PBEsol+SOC gives Au5Cr in Pmmm a net moment of 0.00 μB per atom.
DFT-PBEsol predicts that AlCa3N3 in P4/mmm (+2% uniaxial deformation along [001]) has a density of states within about 0.2 eV of the Fermi level of 0.375 states/eV per atom, an energy relative to the unstrained cell of 2.266 meV/atom and a uniaxial stress, positive in tension of 2.247 GPa.
DFT-PBEsol predicts that InZn3LaCa in P3m1 has a volume of 23.0 Å³ per atom.
DFT-PBEsol predicts that Bi2FeBa3O9 in P-3m1 (+4.5% shear, axes [11-20] and [1-100]) has a density of states within about 0.4 eV of the Fermi level of 0.185 states/eV per atom, a spin polarisation near the Fermi level of -36.68 %, a largest spin moment on one atom of 2.613 μB, an energy relative to the unstrained cell of 5.445 meV/atom and a shear stress of 2.595 GPa.
DFT (LDA) gives Ni4N in Pm-3m (+1.2% biaxial strain in the (001) plane) a net moment of 0.30 μB per atom.
TASK predicts that Cd2Mg4Te3S3 in P1 has a hole mass (harmonic mean over directions) of 0.719 m_e.
WC gives Al2Mn in P4/mmm a density of states within about 0.2 eV of the Fermi level of 0.538 states/eV per atom, a mean Fermi velocity of 3.913 10⁵ m/s, a spin polarisation near the Fermi level of -7.49 % and a largest spin moment on one atom of 1.460 μB.
Measurements on MoGe2 (Pnma) find a volume of 15.65 Å³/atom (diffraction). DFT-PBEsol predicts that β-molybdenum digermanide has a volume of 14.8 Å³ per atom.